{"compound": "Li2TaNbO6", "space_group": "R-3", "system": "+1.6% biaxial strain in the (0001) plane", "method": "optB88-vdW", "theoretical E_gap [eV]": 2.85}
{"compound": "ordered Sn0.5Ge0.5O", "space_group": "Cm", "method": "PBE0@PBE", "theoretical E_gap [eV]": 3.02}
{"compound": "PdSeS", "space_group": "P2_1/c", "system": "uniaxial [001] strain of +1%", "method": "optB86b-vdW", "theoretical E_gap [eV]": 0.00, "experiment": "unstrained PdSeS (alloy, Pbca): band gap 0.65 eV"}
{"compound": "ScCu2PS2", "space_group": "I4/mmm", "system": "uniaxial [100] strain of -1%", "method": "optB86b-vdW", "theoretical E_gap [eV]": 0.00}
{"compound": "Cd6S5Se", "space_group": "P3m1", "system": "+0.8% biaxial strain in the (10-10) plane", "method": "HSE06@PBE", "theoretical E_gap [eV]": 1.62}
{"compound": "Pb3Sn3S5Se", "space_group": "Cm", "system": "(001) biaxial strain, ε = -3%", "method": "PBE0", "theoretical E_gap [eV]": 0.00}
{"compound": "Pb4SSe2Te", "space_group": "C2/m", "method": "GLLB-SC", "theoretical E_gap [eV]": 0.97}
{"compound": "alpha-Si3N4", "space_group": "P31c", "system": "(0001) biaxial strain, ε = -1%", "method": "DFT (PBEsol)", "theoretical E_gap [eV]": 4.71, "experiment": "unstrained Si3N4 (P31c): optical gap 5.6 eV (powder, diffuse reflectance edge)"}
{"compound": "ErS", "space_group": "Fm-3m", "system": "+2.4% uniaxial strain along [001], other dimensions held", "method": "WC", "remark": "not the ground state", "theoretical E_gap [eV]": 0.00}
{"compound": "NbWSe4", "space_group": "C2/m", "system": "(100) biaxial strain, ε = +1%", "method": "PBE+D3(BJ)", "theoretical E_gap [eV]": 0.00}
{"compound": "Si5C3", "space_group": "P-43m", "method": "B3LYP", "theoretical E_gap [eV]": 0.00}
{"compound": "Sr2HfZrO6", "space_group": "Fm-3m", "method": "r²SCAN+rVV10", "theoretical E_gap [eV]": 4.11}
{"compound": "K2CuLaCl6", "space_group": "Fm-3m", "system": "under an applied pressure of 8 GPa", "method": "HSE06+D3(BJ)", "theoretical E_gap [eV]": 3.91}
{"compound": "In5PAs2Sb2", "space_group": "Cm", "system": "(010) biaxial strain, ε = -3.6%", "method": "DFT (PBEsol)", "theoretical E_gap [eV]": 0.00}
{"compound": "YLu2ScO6", "space_group": "R3", "system": "(11-20) biaxial strain, ε = +0.5%", "method": "DFT (PBEsol)", "theoretical E_gap [eV]": 4.07}
{"compound": "HgInGaS4", "space_group": "Aem2", "method": "PBE0@PBE", "theoretical E_gap [eV]": 2.45, "experiment": "HgInGaS4 (hexagonal): band gap 2.41 eV"}
{"compound": "CdMnTe2", "space_group": "Cmmm", "system": "+2% biaxial strain in the (100) plane", "method": "PW91", "theoretical E_gap [eV]": 0.00, "experiment": "unstrained CdMnTe2 (alloy, F-43m): band gap 2.2 eV (293 K, optical absorption edge)"}
{"compound": "HfTaNbSe6", "space_group": "P3m1", "method": "revPBE", "theoretical E_gap [eV]": 0.00}
{"compound": "Ge2HfTiO6", "space_group": "I4mm", "method": "DFT (r2SCAN)", "theoretical E_gap [eV]": 1.87}
{"compound": "LiInNCl", "space_group": "R3m", "method": "DFT-LDA", "theoretical E_gap [eV]": 1.02}
{"compound": "Ba2TiSnO6", "space_group": "Fm-3m", "method": "DFT (PBEsol)", "theoretical E_gap [eV]": 2.98}
{"compound": "Ge2HfN4", "space_group": "P2_1/m", "method": "HSE06@PBE", "theoretical E_gap [eV]": 3.09}
{"compound": "PbHfO3", "space_group": "Pm-3m", "system": "keeping the PbTiO3 lattice", "method": "DFT (PBE)", "theoretical E_gap [eV]": 2.48, "experiment": "unstrained PbHfO3 (perovskite, Pbam): band gap 3.4 eV (optical measurement)"}
{"compound": "6H-SiC", "space_group": "P6_3mc", "system": "(0001) biaxial strain, ε = +1%", "method": "GW (G0W0 from PBE)", "theoretical E_gap [eV]": 2.79, "experiment": "unstrained SiC (6H, P63mc): band gap 3.03 eV (300 K)"}